First-principles data

crystal  symmetry  functional  Debye temperature Θ_D from the average sound velocity [K]  observed
ZrTiN2  P4/mmm  PBE  758.7  -
CaPbS2  P4/mmm  PBE  283.1  -
Y2AgGa  P4/mmm  PBE  261.7  -
BaTiS3  R3m  LDA  341.6  -
cubic Co3Fe  Pm-3m  PBEsol  495.8  -
CdZnS2  P3m1  PBEsol+D3  269.8  -
trigonal NiSn2Zn  P-3m1  PBEsol  278.9  -
rhombohedral AlInO3  R-3c  PW91  600.7  -
SnGeSi4N8  Pm  PET-OMAD-S (machine-learned potential)  627.8  -
L12 FeNi3  -  PBE  492.7  FeNi3 (phase not stated): Debye temperature 400 K (calorimetric, approximate value, specific heat)
orthorhombic Al8As7Bi  Pmm2  PBEsol  343.1  -
HgZn3S2Se2  P3m1  LDA  256.2  -
orthorhombic ordered InP0.25As0.75  Cmm2  PET-OMAD-S+D3(BJ) (machine-learned potential)  243.6  -
monoclinic In4OTe5  Cm  PBEsol  142.2  -
hexagonal close-packed iridium  -  MEAM (force field)  428.9  Ir (Fm-3m): Debye temperature 420 K (calorimetric, fit of specific heat)
tetragonal C2HfTa  P4/mmm  PBEsol  587.5  -